Computed values

In the lab, unstrained O2Zr (P21/c) shows a volume of 11.72 Å³/atom (diffraction). rigid-ion Morse (force field) predicts that monoclinic O$_{2}$Zr [P2$_{1}$/c] (-1% [010] uniaxial strain) has an average volume per atom of 11.8 Å^3/atom.
HSE06@PBE predicts that BGeLiO$_{4}$ [I$\bar{4}$] (+2.4% equibiaxial strain in (001)) has a theoretical minimum direct band gap of 6.751 eV.
PBEsol gives HfS$_{4}$Zr [I$\bar{4}$m2] (at a pressure of 5 GPa) an average volume per atom of 20.8 Å^3/atom.
PBEsol gives a sheet of PbS a VBM depth below vacuum of 4.41 eV.
PBE+D3(BJ) gives CaGe$_{2}$ [P$\bar{3}$m1] (remark: doubtful: it includes the strain energy of another functional's geometry) a ΔH$_{f}$ of -0.52 eV/atom.
PBE gives Ag$_{3}$Cl$_{4}$Li [C2/m] (+3% equibiaxial strain in (001), other strain components zero) (remark: doubtful) a directionally averaged hole effective mass (harmonic mean) of 1.119 m₀.
PBE gives MoW [Cmmm] a density of states N(E) averaged over approximately E$_{F}$ ± 0.2 eV of 0.527 states/eV per atom.
PBE predicts that Sc2Ti2O7 [C2/m] (+1.5% biaxial strain in the (010) plane) (remark: doubtful) has a directionally averaged hole effective mass (harmonic mean) of 1.562 m₀.
rev-vdW-DF2 gives TiSiCSn [R3m] a total magnetic moment per atom of 0.07 Bohr magnetons per atom.
PBEsol predicts that a sheet of GeSe (+3% uniaxial strain along a shortest lattice vector) (remark: doubtful: the k-points may have missed a band edge, or a crossing of bands) has a theoretical bandgap energy of 0.82 eV.
r2SCAN+rVV10 predicts that F$_{3}$N$_{3}$Re$_{2}$ [C2] (remark: doubtful: it includes the strain energy of another functional's geometry) has a ΔH$_{f}$ of -1.00 eV/atom.
MACE-MPA-0 (machine-learned potential) predicts that Ge$_{3}$LiSr$_{2}$ [Pnnm] (-3% [010] uniaxial strain) has an average volume per atom of 25.0 Å^3/atom.
PBE gives Cd$_{3}$NZn [Pm$\bar{3}$m] a ΔH$_{f}$ of 0.52 eV/atom.
LDA predicts that Ag$_{4}$HfNbSc$_{2}$ [Pmm2] has an average volume per atom of 17.6 Å^3/atom.
Measurements on unstrained KO3Ta (Pm-3m) find a smallest direct gap of 4.15 eV (295 K, spectroscopic ellipsometry). PBE0@PBE gives cubic perovskite KO$_{3}$Ta (+0.8% equibiaxial strain in (001)) a theoretical minimum direct band gap of 5.154 eV.
r2SCAN gives AlAs$_{6}$In$_{5}$ [Cm] (+3% [100] uniaxial strain, lateral dimensions fixed) an average distance from each atom to its closest neighbor of 2.604 Å, a minimum first-shell distance around In of 2.632 Å and a longest In–neighbour distance in the first coordination sphere of 2.712 Å.
PBE+D3(BJ) predicts that HfSSe [P3m1] (-1.5% equibiaxial strain in (0001)) has an average volume per atom of 22.3 Å^3/atom.
In experiments on unstrained CaFCl (P4/nmm), the volume is 17.23 Å³/atom (diffraction). PBE+D3(BJ) predicts that CaFCl [P63/mmc] (+2% biaxial strain in the (11-20) plane) has an average volume per atom of 18.6 Å^3/atom.
SevenNet-0 (machine-learned potential) gives AlCu$_{4}$Si [P$\bar{6}$m2] a ΔH$_{f}$ of -0.09 eV/atom.
PBE+D3(BJ) gives VSnS2Se2 [P3m1] (-1% biaxial strain in the (0001) plane) an average volume per atom of 21.1 Å^3/atom.
LDA predicts that HfO$_{8}$Sn$_{2}$Zr [Pmmm] has a directionally averaged hole effective mass (harmonic mean) of 1.713 m₀.
PBEsol+SOC gives AuInSb$_{2}$ [C2/m] (remark: doubtful) an average v$_{F}$ of 8.121 10⁵ m/s.
PBEsol gives HfN$_{3}$W$_{2}$ [P$\bar{3}$m1] a density of states N(E) averaged over approximately E$_{F}$ ± 0.2 eV of 0.389 states/eV per atom.
In experiments on FeO3Ti (R-3), the ordered moment is 4 μB (for Fe, approximate, neutron diffraction). LDA gives lithium niobate-type FeO$_{3}$Ti (remark: not the ground state) a density of states N(E) averaged over approximately E$_{F}$ ± 0.2 eV of 0.537 states/eV per atom, a spin polarisation near the Fermi level of -66.26 % and a highest spin magnetic moment among all atomic sites of 3.480 μB.
When unstrained ClFPb (P4/nmm) is measured, the band gap is 5.2 eV (single crystal, reflection spectroscopy). r2SCAN gives matlockite (ClFPb) [P4/nmm] (-3% equibiaxial strain in (100)) a theoretical minimum direct band gap of 3.936 eV.
PBEsol gives Al$_{2}$LaO$_{6}$Y [P4/mmm] (shear strain of +1.5% between the [110] and [001] directions) a directionally averaged hole effective mass (harmonic mean) of 0.840 m₀.
PBEsol gives C$_{2}$Mo$_{3}$N$_{4}$Nb$_{3}$ [P$\bar{3}$m1] an average volume per atom of 10.5 Å^3/atom.
GW (G₀W₀@PBE) predicts that AlAsInP [R3m] (-1.5% equibiaxial strain in (0001)) has a theoretical bandgap energy of 1.30 eV.
PBE predicts that an ultrathin sheet of MoReS$_{7}$SeV$_{2}$ (cell parameters taken from W$_{2}$MoReSeS$_{7}$) has a total magnetic moment per atom of 0.08 Bohr magnetons per atom.
PBE+D3(BJ) predicts that TiReS2Se2 [P-6m2, hexagonal] (-2.25% biaxial strain in (0001), no Poisson relaxation) has an average distance from each atom to its closest neighbor of 2.462 Å, a minimum first-shell distance around Re of 2.520 Å and a longest Re–neighbour distance in the first coordination sphere of 2.520 Å.
PBE gives an ultrathin sheet of Sb$_{2}$Te$_{3}$ a conduction band minimum below the vacuum level of 3.90 eV.
PBEsol gives B$_{8}$FeNi [C2/m] an average volume per atom of 7.4 Å^3/atom.